Calculated properties

compound; space group; experimental value; theory; remark; result
YSc3O6; Ia-3, #206; -; HSE06; -; "calculated minimum direct band gap 5.48 eV; calculated band gap with SOC 5.42 eV"
wurtz-stannite Cu2MgSiS4; -; band gap = 3.2 eV (powder, UV/Vis/NIR diffuse reflectance); HSE06; -; calculated minimum direct band gap 3.07 eV
Ga5As3S3; Cm, #8; -; r²SCAN+rVV10; -; calculated minimum direct band gap 1.79 eV
CsCuHfSe3; Cmcm, #63; band gap = 1.2 eV (powder, diffuse reflectance); HSE06; -; calculated minimum direct band gap 1.17 eV
perovskite strontium cerium oxide; -; -; HSE06; -; "calculated minimum direct band gap 4.22 eV; calculated band gap with SOC 3.99 eV"
chalcopyrite silver selenogallate; I-42d, #122; band gap = 1.8 eV (chalcopyrite, 298 K); HSE06; -; calculated minimum direct band gap 1.40 eV
HgSc2O4; C2/m, #12; -; r²SCANh; -; "calculated minimum direct band gap 3.42 eV; calculated band gap with SOC 3.32 eV; crystallographic density Dx 6.74 g/cc; formation energy with respect to competing phases 95 meV atom⁻¹"
KNdZnTe3; Cmcm, #63; -; HSE06; 4f levels left out; calculated minimum direct band gap 2.05 eV
MgTe; F-43m; "band gap = 3.6 eV, band gap = 3.5 eV (quoted in the Experimental column of Table 1); MgTe (wurtzite, P63mc): density = 3.85 g/cm³"; HSE06; -; "calculated minimum direct band gap 3.28 eV; calculated band gap with SOC 2.99 eV; crystallographic density Dx 3.73 g/cc; formation energy with respect to competing phases -505 meV atom⁻¹"
NaGaGe2O6; C2/c; -; HSE06; -; "calculated minimum direct band gap 5.00 eV; calculated band gap with SOC 4.83 eV; crystallographic density Dx 4.81 g/cc; formation energy with respect to competing phases 6 meV atom⁻¹"
MgCd2Te3; Cc, #9; -; HSE06; -; calculated minimum direct band gap 2.15 eV
Bi2Te2O5(TeO3)2; P21/c; Bi2Te2O5(TeO3)2 (chekhovichite, P21): density = 7.005 g/cm³ (from X-ray cell); HSE06; -; "calculated minimum direct band gap 4.20 eV; crystallographic density Dx 6.76 g/cc; formation energy with respect to competing phases -4 meV atom⁻¹"
SrAlSiN3; P21, #4; -; HSE06; -; calculated minimum direct band gap 4.75 eV
Ba2Cu2ZrS5; C2/m, #12; -; HSE06; -; "calculated minimum direct band gap 1.30 eV; crystallographic density Dx 4.83 g/cc; formation energy with respect to competing phases -35 meV atom⁻¹"
Cu2CdGeSeS3; Cm, #8; -; HSE06; -; calculated minimum direct band gap 1.41 eV
ScGa(BO3)2; R-3, #148; -; HSE06; -; calculated minimum direct band gap 6.68 eV
BaRe2O8·H2O; P-1, #2; -; r²SCANh; -; "calculated minimum direct band gap 5.50 eV; crystallographic density Dx 5.19 g/cc; formation energy with respect to competing phases -2 meV atom⁻¹"
ordered Cd0.25Zn0.75Se; P-43m, #215; Cd0.25Zn0.75Se (alloy, F-43m): band gap = 2.46 eV (film, 15 K, photoluminescence); HSE06; -; "calculated minimum direct band gap 2.04 eV; crystallographic density Dx 5.28 g/cc; formation energy with respect to competing phases 13 meV atom⁻¹"
BaBe2P2; I4/mmm, #139; -; HSE06; -; "calculated minimum direct band gap 0.92 eV; calculated band gap with SOC 0.78 eV"
LaMg4O(BO3)3; Cm, #8; -; HSE06; -; calculated minimum direct band gap 5.48 eV
RbDyO2; R-3m, #166; -; HSE06; 4f levels left out; calculated minimum direct band gap 5.26 eV
zinc antimonate; P42/mnm, #136; band gap = 3.35 eV (powder, UV-vis diffuse reflectance), density = 6.64 g/cm³ (ordonezite); HSE06; -; "calculated minimum direct band gap 2.85 eV; crystallographic density Dx 6.62 g/cc; formation energy with respect to competing phases -117 meV atom⁻¹"
Cs2Ag2HfS4; C222, #21; -; r²SCAN+rVV10; -; calculated minimum direct band gap 2.97 eV
Ba3TiO5; I4/mcm, #140; -; HSE06; -; calculated minimum direct band gap 4.17 eV